DFT results

HfSTe (space group P3m1) | rev-vdW-DF2 | volume: 26.0 Å³/atom
HfAgGe (space group I4/mmm) | DFT-PBEsol | volume: 17.6 Å³/atom
MnCoC2O6 (space group R-3) | PET-OMat-S (machine-learned potential) (remark: not the ground state) | volume: 10.2 Å³/atom
osbornite (TiN), +2% strain applied along the [001] axis | MEAM (force field) | volume: 9.7 Å³/atom [measured: unstrained TiN (Fm-3m): volume = 9.51 Å³/atom (diffraction)]
SnTe (space group R-3m) | rev-vdW-DF2 | volume: 33.5 Å³/atom [measured: SnTe (Fm-3m): volume = 31.11 Å³/atom (diffraction)]
Au4NF (space group P-43m), at 2.5 GPa | DFT-PBEsol (remark: doubtful) | volume: 18.1 Å³/atom
pyrite-type CuS2, initial space group Pa-3 | PBE+D3(BJ) | volume: 15.7 Å³/atom [measured: volume = 16.17 Å³/atom (diffraction)]
HfMoO5 (space group I4mm), at p = 7.5 GPa | PET-OMat-S (machine-learned potential) | volume: 18.1 Å³/atom
In2GaAl2P5 (space group Cm) | GFN1-xTB (tight binding) | volume: 23.3 Å³/atom
ScTaO4 (space group P2_1), +3% equibiaxial strain in (100) | DFT (LDA) | volume: 10.9 Å³/atom
LaAlO3 (space group P3m1) | DFT-PBE | volume: 13.8 Å³/atom [measured: LaAlO3 (Pm-3m): volume = 11.08 Å³/atom (diffraction)]
TiMoN2 (space group P-3m1) | DFT (LDA) | volume: 9.4 Å³/atom
diamond (C), at p = 8 GPa | PET-MAD-S 1.6 (machine-learned potential) | volume: 5.5 Å³/atom [measured: C (Fd-3m) at ambient pressure: volume = 5.67 Å³/atom (323 K, diffraction)]
K2PtC2 (space group P-3m1), +1% uniaxial strain along [11-20] | DFT-PBE | volume: 24.7 Å³/atom
TaAs (space group I4_1md) | DFT (LDA) | volume: 16.7 Å³/atom
GeSiO4 (space group P2_1) | PBE+D3(BJ) | volume: 13.3 Å³/atom